Tl4HgTe3 in Iba2
functional: hybrid DFT (HSE06)
calculated least direct gap: 0.84 eV

Cr1 N3 Sr2 in No. 2
functional: the RPA on formation and cohesion (on PBEsol's orbitals)
cohesive energy by the RPA: 4.48 eV per atom
formation energy by the RPA: -0.95 eV per atom

alpha-pentalithium gallate
functional: hybrid DFT (HSE06)
calculated least direct gap: 5.71 eV
density: 2.97 g/cm³
energy above competing phases: -24 meV/atom

Cr2 F6 Rb1 in No. 12
functional: r2SCAN+U
formation energy: -2.97 eV/atom

ZrTeBr6 in C2
functional: optB86b-vdW
magnetic moment: 0.00 μB/atom

indium oxybromide in No. 59
functional: vdW-DF3-opt2
density: 5.43 g/cm³
energy above competing phases: -1 meV/atom

tetragonal phosphorus pentachloride
functional: r2SCAN+D4
density: 2.19 g/cm³
energy above competing phases: 6 meV/atom
lab value: density 2.11 g/cm³ (tetragonal, X-ray density, X-ray diffraction)

NaMnTiI6 in P312
functional: r2SCAN+U+rVV10
density: 4.62 g/cm³
energy above competing phases: 33 meV/atom

CoPdF4 in I41md
functional: r2SCAN+U
largest altermagnetic splitting: 0.27 eV
mean altermagnetic splitting: 0.044 eV
lead of the best altermagnetic order over the best other: 8.3 meV per magnetic atom

Ca1 N4 U2 in No. 166
functional: DFT (r2SCAN)
density: 9.61 g/cm³
cohesive energy: 6.17 eV/atom
states at Fermi level: 0.34 per eV per atom

Al1 Rh3 in No. 221
functional: DFT (r2SCAN)
volume: 13.7 Å³/atom

phosphorus oxynitride in No. 119
functional: DFT (r2SCAN)
formation energy: -1.26 eV/atom
lab value: PON (alloy, I-42d): formation enthalpy -371.7 kJ/mol (298 K, high-temperature solution calorimetry in sodium molybdate melt)

mixed-valence perovskite CsAuCl₃
functional: hybrid DFT (HSE06)
calculated band gap: 0.99 eV

cesium hexabromouranate(IV) in No. 139
functional: r2SCAN+rVV10
calculated least direct gap: 0.60 eV

Au3 Br1 Se1 in No. 160
functional: r2SCAN+D4
volume: 26.8 Å³/atom

Hf1 Tc2 U1 in No. 225
functional: DFT-PBE
volume: 18.4 Å³/atom

europium diselenide in No. 140
functional: r2SCAN+U, with Eu²⁺ and U = 5 eV
band gap with the 4f electrons by r2SCAN+U: 0.23 eV

H1 N1 Zr1 in No. 216, compare: mixture
functional: LDA against the same mixture
energy in LDA above the mixture of its competing phases: 49 meV per atom

Cu1 Fe1 O5 V1 in No. 2
functional: DFT (r2SCAN)
volume: 12.2 Å³/atom

Ce1 La2 O5 in No. 166
functional: DFT (r2SCAN)
formation energy: -3.69 eV/atom

Co1 Cu2 O3 in No. 59
functional: PBE+U
largest atomic moment: 2.52 μB
magnetisation: 0.00 T
lead of parallel spins over the best other order: -73 meV per magnetic atom

B2 O9 Sr1 Ta2 in No. 155
functional: r2SCAN with spin-orbit coupling
spin splitting at the valence edge in r2SCAN: 0.000 meV
Rashba coefficient of the valence edge in r2SCAN: 0.00 eV Å
split-off energy of the conduction edge in r2SCAN: 0.334 eV
spin splitting at the conduction edge in r2SCAN: 3 meV
Rashba coefficient of the conduction edge in r2SCAN: 0.10 eV Å

Cr1 Li2 Mn1 O4 in No. 15
functional: PBE+U
volume: 9.3 Å³/atom

In2 Li3 Ni3 in No. 224
functional: DFT (r2SCAN)
formation energy: -0.14 eV/atom